At the HSE06 hybrid DFT level, the neutral cesium vacancy in CsIrS2 in P63/mmc, hexagonal (32-atom cell) shows a computed largest gap near EF of 2.257 eV and a computed electronic gap between occupied and empty levels of 0.000 eV.
At the DFT (PBEsol) level, Na2TaBiO6 in R3, rhombohedral shows a computed largest gap near EF of 1.302 eV and a computed electronic gap between occupied and empty levels of 1.302 eV.
According to r²SCAN+D4, silicon at the phosphorus position (site 1 of 2) in SrP in P-62m, hexagonal (1 in 18) has a computed largest gap near EF of 0.347 eV and a computed electronic gap between occupied and empty levels of 0.000 eV.
At the DFT (PBEsol) level, a neutral zinc-on-sulfur antisite (site 1 of 6) in CdZn7S6Se2 in P3m1, trigonal (48-atom cell) shows a computed largest gap near EF of 1.024 eV and a computed electronic gap between occupied and empty levels of 0.000 eV.
According to HSE06 hybrid DFT, Nb2Si25C27 in R3m, rhombohedral (far pair) (remark: doubtful: the moment doesn't fit the electron count, so bands are partly filled on this k-mesh) has a computed largest gap near EF of 2.195 eV, a computed electronic gap between occupied and empty levels of 0.000 eV, a cell spin magnetic moment of 1.25 μ_B and a largest on-site spin moment of 0.422 μ_B.
According to DSH, the neutral oxygen vacancy in Y3NO3 in R-3m, rhombohedral (28-atom cell) has a computed largest gap near EF of 2.403 eV and a computed electronic gap between occupied and empty levels of 2.403 eV.
According to HSE06 hybrid DFT, a neutral selenium-on-lead antisite in PbCdSeTe in R3m, rhombohedral (28-atom cell) has a computed largest gap near EF of 1.782 eV and a computed electronic gap between occupied and empty levels of 1.782 eV.
According to r²SCAN+rVV10, iodine at the selenium position in CdHgC4N4Se4 in P1, triclinic (1 in 8) has a computed largest gap near EF of 1.356 eV and a computed electronic gap between occupied and empty levels of 0.266 eV.
According to DD-RSH-CAM, neutral interstitial niobium in Ba2BiNbO6 in R3, rhombohedral (30-atom cell) has a computed largest gap near EF of 2.092 eV and a computed electronic gap between occupied and empty levels of 0.000 eV. When Ba2BiNbO6 (double perovskite, R-3) is measured, the band gap is 2.8 eV (film, 300 K, UV-vis-NIR absorption).
At the r²SCAN+D3(BJ)-ATM level, silicon at the silver position in tetragonal AgInS2 (1 in 10) shows a computed largest gap near EF of 0.825 eV and a computed electronic gap between occupied and empty levels of 0.000 eV. When undoped AgInS2 (chalcopyrite, I-42d) is measured, the band gap is 1.9 eV (direct, at unspecified low temperature, electroreflectance).
According to HISS, Hg3Zn5S5Se3 in P3m1, trigonal has a computed largest gap near EF of 1.146 eV and a computed electronic gap between occupied and empty levels of 1.146 eV.
At the DFT (PBEsol) level, a neutral gallium-on-indium antisite (site 1 of 2) in In2GaAl5N8 in Cm, monoclinic (32-atom cell) shows a computed largest gap near EF of 2.064 eV and a computed electronic gap between occupied and empty levels of 2.064 eV.
According to HSE06 hybrid DFT, SrPbSe2 in P4/mmm, tetragonal has a computed largest gap near EF of 1.330 eV and a computed electronic gap between occupied and empty levels of 1.330 eV.
According to HSE06 hybrid DFT, silver at the copper position (site 5 of 5) in Sc5Cu5O13 in P1, triclinic (1 in 10) (remark: doubtful) has a computed largest gap near EF of 0.830 eV, a computed electronic gap between occupied and empty levels of 0.830 eV, a cell spin magnetic moment of 4 μ_B and a largest on-site spin moment of 0.694 μ_B.
According to DD-RSH-CAM, nitrogen at the oxygen position (site 1 of 3) in SrGa2O4 in Ama2, orthorhombic (1 in 24) (remark: doubtful) has a computed largest gap near EF of 4.885 eV. In experiments on undoped SrGa2O4 (phase not stated), the optical gap is 4.7 eV (optical absorption).
At the r2SCAN meta-GGA level, a neutral phosphorus-on-antimony antisite (site 1 of 2) in Al8PAs5Sb2 in Pm, monoclinic (48-atom cell) shows a computed largest gap near EF of 1.338 eV and a computed electronic gap between occupied and empty levels of 1.338 eV.
At the HSE06+D3(BJ) level, Se substituting for S (site 3 of 5) in ZrTi4S10 in P-3m1 (1 in 30) shows a computed largest gap near EF of 0.492 eV and a computed electronic gap between occupied and empty levels of 0.492 eV.
At the DD-RSH-CAM level, indium at the silicon position (site 2 of 2) in alpha-Si3N4 (1 in 12) (remark: doubtful: the run may have ended in a false, metastable or unconverged electronic or spin state) shows a computed largest gap near EF of 4.399 eV and a computed electronic gap between occupied and empty levels of 0.000 eV. Experimentally, undoped Si3N4 (P31c) has an optical gap of 5.6 eV (powder, diffuse reflectance edge).
According to HSE06 hybrid DFT, neutral interstitial gallium in Ga6P2AsSb3 in P1, triclinic (24-atom cell) has a computed largest gap near EF of 0.668 eV and a computed electronic gap between occupied and empty levels of 0.000 eV.
At the r²SCAN+rVV10 level, aluminum at the lead position (next to 2 S and 4 Te) in Pb6SSeTe4 in P1, triclinic (1 in 18) shows a computed largest gap near EF of 0.944 eV and a computed electronic gap between occupied and empty levels of 0.000 eV.
At the HSE12 level, the neutral bismuth vacancy (5-fold site) in a sheet of Bi2Te3 (30-atom cell) shows a computed largest gap near EF of 1.230 eV, a computed electronic gap between occupied and empty levels of 1.230 eV, a cell spin magnetic moment of 1 μ_B and a largest on-site spin moment of 0.394 μ_B.
According to HSE06 hybrid DFT, bromine at the sulfur position in CdZn2STe2 in Imm2, orthorhombic (1 in 5) has a computed largest gap near EF of 1.581 eV and a computed electronic gap between occupied and empty levels of 0.000 eV.
According to HSE12, the neutral arsenic vacancy in NaSeAsS in Cc, monoclinic (32-atom cell) has a computed largest gap near EF of 1.271 eV, a computed electronic gap between occupied and empty levels of 1.271 eV, a cell spin magnetic moment of 1 μ_B and a largest on-site spin moment of 0.288 μ_B.
According to HSE06 hybrid DFT, RbGaCr2O8 in C2/m has a computed largest gap near EF of 3.902 eV and a computed electronic gap between occupied and empty levels of 3.902 eV.